cubic B₆Co₂₁Ge₂ [Fm-3m, No. 225] / DFT-r2SCAN / volume 9.7 Å³/atom
Gd3SbO7 [Cmcm] / DFT-r2SCAN / volume 13.7 Å³/atom
AuAsO4 [C2/c] / DFT-r2SCAN / volume 15.3 Å³/atom
Na6Cu9(PO4)8 [P-1] / r²SCAN+U / volume 11.4 Å³/atom; vs lab value: volume 11.40 Å³/atom (diffraction)
orthorhombic intermetallic Zr₂Rh₅Ga [Pbam, No. 55] / DFT-r2SCAN / volume 15.2 Å³/atom
defect chalcopyrite manganese gallium sulfide / DFT-r2SCAN / volume 21.9 Å³/atom; vs lab value: MnGa2S4 (C2/c): volume 20.77 Å³/atom (diffraction)
tetragonal intermetallic MnPd₁₅Sn₄ [P4/mmm, No. 123] / DFT-r2SCAN / volume 15.8 Å³/atom
Mg6SiO8 [Fm-3m] / r²SCAN+rVV10 / volume 9.5 Å³/atom
orthorhombic intermetallic Mn₂Co [Imma, No. 74] / DFT-r2SCAN / volume 12.5 Å³/atom
rhombohedral palladium selenide (Pd₂Se₃) [R-3m, No. 166] / optB86b-vdW / volume 19.6 Å³/atom
FeGaAl [I4mm] / DFT-r2SCAN / volume 12.9 Å³/atom
CaFe4B4 [P42/n] / DFT-r2SCAN / volume 10.6 Å³/atom
monoclinic HO₅PSi [P2₁/c, No. 14] / r²SCAN+rVV10 / volume 8.7 Å³/atom
tetragonal titanium copper antimonide (Ti₂CuSb₃) [P-4m2, No. 115] / DFT-r2SCAN / volume 19.8 Å³/atom; vs lab value: volume 22.18 Å³/atom (diffraction)
Sr3Ni2O5 [Immm] / DFT-r2SCAN / volume 13.5 Å³/atom
CuMg2O3 [Immm] / r²SCAN+U / volume 9.3 Å³/atom
Rb2LiVS4 [Fddd] / DFT-r2SCAN / volume 28.2 Å³/atom; vs lab value: volume 27.53 Å³/atom (diffraction)
rhombohedral aluminum chromium oxide (Al₃CrO₆) [R3, No. 146] / DFT-r2SCAN / volume 8.8 Å³/atom
CaV4O6 [Cmcm] / DFT-HSE06 / volume 10.4 Å³/atom
orthorhombic yttrium tantalum nitride (YTaN₂) [Pnma, No. 62] / DFT-r2SCAN / volume 12.5 Å³/atom
V6W3Mo [P21/m] / DFT-r2SCAN / volume 14.2 Å³/atom
monoclinic OS₂Sc₂ [C2/m, No. 12] / DFT-r2SCAN / volume 18.4 Å³/atom
SrAlSi5O2N7 [P1] / r²SCAN+rVV10 / volume 12.1 Å³/atom
FeTi4S8 [C2/m] / DFT-r2SCAN / volume 18.0 Å³/atom; vs lab value: volume 17.82 Å³/atom (diffraction)
cubic Co₄GeO₈ [F-43m, No. 216], no spin / DFT-r2SCAN / volume 9.7 Å³/atom
monoclinic AlCaMgNaO₁₂Si₄ [C2, No. 5] / DFT-r2SCAN / volume 10.5 Å³/atom
tetragonal magnesium iron oxide (Mg₃FeO₄) [I4/mcm, No. 140] / r²SCAN+U / volume 9.6 Å³/atom
orthorhombic Na₂P₂Si [Ibam, No. 72] / r²SCAN+rVV10 / volume 21.4 Å³/atom
orthorhombic sodium copper selenide (NaCuSe₂) [Cccm, No. 66] / DFT-r2SCAN / volume 20.5 Å³/atom
monoclinic samarium cobalt germanide (Sm₃Co₂Ge₄) [C2/m, No. 12] / DFT-r2SCAN / volume 19.7 Å³/atom
B11 AgTi / DFT-r2SCAN / volume 17.1 Å³/atom; vs lab value: AgTi (P4/mmm): volume 17.17 Å³/atom (diffraction)
rhombohedral copper tin phosphide (Cu₄SnP₁₀) [R3m, No. 160] / DFT-r2SCAN / volume 18.1 Å³/atom